First-principles data

Formula; Symmetry; Case; Functional; Remark; Result; experiment
monoclinic InGa5Te3Se3; Cm; -; PET-OMat-S+D3(BJ) (machine-learned potential); -; lowest Γ-point phonon frequency excluding acoustic modes (imaginary reported as negative) 38.51 cm^-1; -
LaZn3Al; I4mm; at 4 GPa; DFT-PBEsol; -; near-Fermi-level density of states (DOS, window half-width ≈ 0.2 eV) 0.435 states/eV per atom; -
ZrTa2Si2; P4/mbm; -; MACE-MPA-0 (machine-learned potential); without LO-TO splitting; maximum zone-center phonon frequency (no LO-TO splitting) 368 cm^-1; -
tetragonal MnPtNi2; P4/mmm; -; DFT-r2SCAN; doubtful; net magnetic moment μ 1.4 μB per atom; -
Ca3SnSe4; P4/mmm; -; DFT-PBEsol; -; volume per atom 26 Å³/atom; -
tetragonal Fe2CrCSn; P4/mmm; (001) plane strained biaxially by -2%; PBEsol+DMFT; -; "highest long-lived on-site d-electron moment in the paramagnetic (PM) phase 0.861 μB; maximum instantaneous local moment of a d shell 2.065 μB; quasi-particle mass in units of the bare band mass 2.369"; -
rhombohedral Hg2Cd3Se3Te2; R3m; -; PET-OMat-S (machine-learned potential); -; "c44 12.02 GPa; Poisson's ratio (Voigt–Reuss–Hill average) 0.337; longitudinal sound velocity vl (polycrystalline) 3.027 km/s; polycrystalline transverse sound velocity 1.501 km/s; Debye temperature from elastic wave velocities 156.8 K"; -
cubic Mo4GaTe4Se4; F-43m; (001) plane strained biaxially by -1.5%; DFT-PBEsol; -; "density 7.274 g/cm3; average nearest-neighbor distance ⟨dNN⟩ 2.493 Å; d_min(Te–first shell) 2.526 Å; largest Te–ligand distance in the first coordination shell 2.526 Å; lattice strain Δd/d0 of the (001) planes 1.440 %"; -
ζ′-Au5Sn; -; +3% shear, axes [0001] and [1-100]; DFT-PBEsol; -; calculated VBM–CBM gap 0.0 eV; unstrained Au5Sn (R32): band gap = 0 eV (a metal, no gap)
monoclinic Ca2Si3O8; C2/m; (001) plane strained biaxially by +0.5%; DFT-HSE06; -; calculated VBM–CBM gap 6.3 eV; -
LiMgPdSn; P4/nmm; -; rev-vdW-DF2; doubtful: it includes the strain energy of another functional's geometry; total-energy difference E − E(ordered F-43m) 34.33 meV/atom; -
MgLaNi2Bi2; P-3m1; -; DFT-HSE06; -; enthalpy of formation -0.5 eV/atom; -
trigonal Y2Pt3PdCd2; P3m1; -; N12; -; near-Fermi-level density of states (DOS, window half-width ≈ 0.2 eV) 0.414 states/eV per atom; -
SbNS2Cl6; Immm; at 6 GPa; HSE06+D3; -; calculated smallest direct gap 2.240 eV; -
monoclinic Sc3VN4; P2/c; -; MACE-MPA-0 (machine-learned potential); -; enthalpy of formation -1.7 eV/atom; -
GeF4; I-43m; at 2 GPa; HSE06+D3; doubtful: two programs disagree under rev-vdW-DF2; "a-axis length 5.212 Å; density 3.486 g/cm3; average nearest-neighbor distance ⟨dNN⟩ 1.688 Å; d_min(Ge–first shell) 1.688 Å; largest Ge–ligand distance in the first coordination shell 1.688 Å; relative volume change -13.77 %"; "GeF4 (I-43m) at ambient pressure: density = 3.148 g/cm³ (solid); GeF4 (cubic, I-43m) at ambient pressure: a = 5.485 Å (213 K)"
tetragonal ScPt6Ag; P4/mmm; (001) plane strained biaxially by +0.8%; DFT-HSE06; -; "near-Fermi-level density of states (DOS, window half-width ≈ 0.2 eV) 0.770 states/eV per atom; strain energy Es 1.862 meV/atom; avg. in-plane stress (+ = tension) 1.971 GPa"; -
URuGa5; P4/mmm; -; PBEsol+SOC; not the ground state; net magnetic moment μ 0.1 μB per atom; -
trigonal In2Fe2STe3; P3m1; -; DFT (LDA); doubtful: it includes the strain energy of another functional's geometry; enthalpy of formation 0.1 eV/atom; -
CaFeCoC2; I-4m2; -; DFT-HSE06; -; lowest Γ-point phonon frequency excluding acoustic modes (imaginary reported as negative) 128.0 cm^-1; -
L12 TaRh3; Pm-3m; -; DFT-PBEsol; -; volume per atom 14 Å³/atom; volume = 14.38 Å³/atom (diffraction)
K4AuI2Cl; P-1; -; PET-MAD-S 1.6 (machine-learned potential); -; enthalpy of formation -1.5 eV/atom; -
β-NaFeO2-type zinc germanium nitride; -; -; CHGNet 0.3.0 (machine-learned potential); -; volume per atom 12 Å³/atom; volume = 11.40 Å³/atom (diffraction)
Ni2PdIn2; P3m1; -; DFT-PBEsol; -; volume per atom 16 Å³/atom; -